DFT results

TiTe₃ (P4/mmm) by PBEsol => magnetic moment 0.49 μB per atom
TiAu₅As (P4/mmm) by optPBE-vdW => magnetic moment 0.10 μB per atom
CrIrPd₆ (P4/mmm) by MS-B86bl (remark: doubtful) => magnetic moment 0.25 μB per atom
MnFe7 (Im-3m) by AM05 => magnetic moment 2.00 μB per atom
MnRu₂Ga (R3̄m), ε_biax = -0.75% in the (101̄0) plane by HSE12s => magnetic moment 0.10 μB per atom
V2Sn3Se10 (P-3m1), at 2 GPa by r2SCAN+D3(BJ) => magnetic moment 0.15 μB per atom
Mn₂PtPdNi₂ (P4/mmm), at a pressure of 2 GPa by MGGAC => magnetic moment 1.67 μB per atom
Fe₇Pd (I4/mmm) by HSE06 => magnetic moment 2.56 μB per atom
CoPtBr6 (C2/m), spins ferromagnetic by rVV10 => magnetic moment 0.38 μB per atom
VAg2 (Cmcm) by r2SCAN => magnetic moment 0.00 μB per atom
PdFe₂Te₄ (C2/m), uudd state by SOGGA11 => magnetic moment 0.00 μB per atom
NaCrSe2 (P-3m1) by r2SCAN+SOC => magnetic moment 0.75 μB per atom; vs observed: NaCrSe2 (R-3m): saturation moment per atom = 0.75 μB (single crystal, in a saturating field, 2 K, SQUID magnetometry)
CsRb₂IrO₄ (I4̄m2) by PBEsol => magnetic moment 0.25 μB per atom
MnSn₂O₂Cl₂ (C2/m), parallel spins by r2SCAN+rVV10 => magnetic moment 0.71 μB per atom
Co₂NiSn (P4/mmm) by HSE06 => magnetic moment 0.87 μB per atom
Fe₂P₂O₇ (C2/m), uniaxial ε_[010] = +1%, ε_⊥ = 0 by TASK => magnetic moment 0.73 μB per atom
Ni₇Si (Fm3̄m) by PBEsol => magnetic moment 0.31 μB per atom
MnFe (Cmmm), under biaxial strain of +2.4% in the (010) plane, other dimensions fixed by r2SCAN (remark: doubtful: it relaxed to a cell whose proportions differ from the given one's by over 8%) => magnetic moment 3.23 μB per atom
Nb4Mn4Ni4Tl3Ga (P-43m) by LDA (remark: not the ground state) => magnetic moment 0.00 μB per atom
PuOs2Sn2 (I4/mmm) by HSE06 (remark: doubtful: it relaxed to a cell whose proportions differ from the given one's by over 8%) => magnetic moment 1.08 μB per atom
Sr₃NiAs₂O₉ (P3̄m1), at the lattice parameters of Sr₃NiSb₂O₉ by r2SCAN => magnetic moment 0.13 μB per atom
TiAu2 (I4/mmm) by SOGGA => magnetic moment 0.09 μB per atom
CrNi₅ (Cmmm) by LDA => magnetic moment 0.14 μB per atom
Cs₂LiMnI₆ (P3̄m1) by PBEsol => magnetic moment 0.40 μB per atom